monoclinic Mn2CoPO7 (Cm) by PBE+U → unit cell dimension a 6.229 Å, b lattice parameter 8.496 Å, c-axis length 4.934 Å, β angle of the conventional unit cell 100.8 degrees
trigonal CSi2 (P3m1) by DFT (LDA) → electronic DOS in a window of about ±0.2 eV centered on the Fermi energy 0.193 states/eV per atom
In2SeS, sheet by DFT-PBE → calculated band gap 1.6 eV
TiSi (Cmmm), +2% biaxial strain in the (100) plane by DFT-PBEsol → first-shell Si bond distance (max.) 2.851 Å, strain along the (100) plane normal -1.994 %
rhombohedral Sb (R-3m), -1.2% biaxial strain in the (0001) plane by PET-OMat-S (machine-learned potential) (remark: without LO-TO splitting) → highest Γ-point phonon frequency 151 cm⁻¹; vs observed: unstrained Sb (rhombohedral beta-antimony, R-3m): highest zone-centre phonon = 150.1 cm⁻¹ (Raman microscopy)
cubic cesium zirconium iodide, +0.8% equibiaxial strain in (001) by PBE0@PBE → calculated band gap 3.7 eV
tetragonal strontium nickel tungstate (Sr2NiWO6) (P4/mbm) by SCAN (remark: doubtful: it includes the strain energy of another functional's geometry) → E − E(I4/m ordering) 123.1 meV/atom
monoclinic PdNi3Ge4 (Pm) by DFT-PBEsol (remark: doubtful: it includes the strain energy of another functional's geometry) → formation energy -0.4 eV atom⁻¹
hexagonal yttrium scandate (YScO3) (P6_3/mmc), uniaxial [1-100] strain of +1.6% by GW (G₀W₀@PBEsol) → calculated band gap 5.4 eV; vs observed: YScO3 (phase not stated): band gap = 5.8 eV (film, co-sputtered on Ge)
Cd2SeTe (P-4m2) by MACE-MPA-0+D3(BJ) (machine-learned potential) (remark: without LO-TO splitting) → highest Γ-point phonon frequency 163 cm⁻¹
La2AgCuGe4 (P-4m2) by DFT-PBE → electronic DOS in a window of about ±0.2 eV centered on the Fermi energy 0.784 states/eV per atom
monoclinic silver telluride, -0.8% equibiaxial strain in (010) by DFT (r2SCAN) → first-shell Te bond distance (max.) 3.199 Å, strain along the (010) plane normal 0.934 %
δ-HAlO2 (Pnnm) by HSE06@PBE → calculated minimum direct band gap 7.919 eV
Mn2NiCuSb2 (R3m) by RPBE → calculated band gap 0.0 eV
HfGeSiO6 (P2) by DFT (r2SCAN) → formation energy -2.8 eV atom⁻¹
monoclinic CdCoSeTe (Cm) by hybrid DFT (HSE06) → largest atomic spin magnetic moment 2.371 Bohr magnetons
trigonal TaWSSe3 (P3m1), +0.75% equibiaxial strain in (0001) by PBE+D3(BJ) → atomic volume 20 Å³ per atom
monoclinic PtNiSi2 (Pm), [100]–[010] shear strain: +3% by DFT (r2SCAN) → mean nearest-neighbor separation 2.322 Å, d_min(Ni–first shell) 2.280 Å, first-shell Ni bond distance (max.) 2.863 Å
tetragonal Ba2ZrSnO6 (P4/mmm), +3% equibiaxial strain in (100) by PET-OMAD-S (machine-learned potential) → atomic volume 15 Å³ per atom
tetragonal CoCuAl2 (P4/mmm) by SevenNet-l3i5 (machine-learned potential) (remark: doubtful: it relaxed to a cell whose proportions differ from the given one's by over 8%) → atomic volume 13 Å³ per atom
TaNbC2 (Pmma) by PET-OMat-S (machine-learned potential) → lowest optical-branch frequency at the BZ center (negative for an imaginary mode) 26.78 cm⁻¹
hexagonal NdIr3B2 (P6/mmm) by SCAN → calculated band gap 0.0 eV
TaNbCo4 (P-6m2), +0.8% biaxial strain in the (0001) plane by DFT-PBE → magnetic moment per atom 0.4 Bohr magnetons per atom
zincblende boron antimonide by hybrid DFT (HSE06) → calculated band gap 1.3 eV
tetragonal SrZrO3 (I4/mcm) by DFT (r2SCAN) → average electron effective mass 0.69 m_e
Bi2RuFeO6 (R3), -0.8% uniaxial strain along [0001] by MACE-MPA-0 (machine-learned potential) → atomic volume 13 Å³ per atom
tetragonal CaIrSi3 (I4mm) by DFT-PBEsol (remark: doubtful: it includes the strain energy of another functional's geometry) → formation energy -0.7 eV atom⁻¹
orthorhombic Ge2CN4 (Aea2), with the lattice vectors of Si2CN4 by PBE0@PBE → calculated minimum direct band gap 5.811 eV
hexagonal Co2MoVP4 (P-6m2), uniaxial strain ∥ [0001]: +3%, transverse dimensions constant by rSCAN → electronic DOS in a window of about ±0.2 eV centered on the Fermi energy 0.419 states/eV per atom
hexagonal NbSSe (P-6m2), P-6m2 configuration, 5% heteroatomic pairs by DFT (LDA) (remark: doubtful) → electronic DOS in a window of about ±0.4 eV centered on the Fermi energy 0.704 states/eV per atom
tetragonal TiTaRu2 (P4/mmm) by DFT-PBEsol → unit cell dimension a 3.064 Å, c-axis length 6.300 Å, D_calc 12.10 g/cm3, mean nearest-neighbor separation 2.660 Å, d_min(Ti–first shell) 2.641 Å, first-shell Ti bond distance (max.) 2.641 Å
tetragonal ordered MgZr0.5Ti0.5O3 (P4/mmm) by DFT-PBEsol → average electron effective mass 0.27 m_e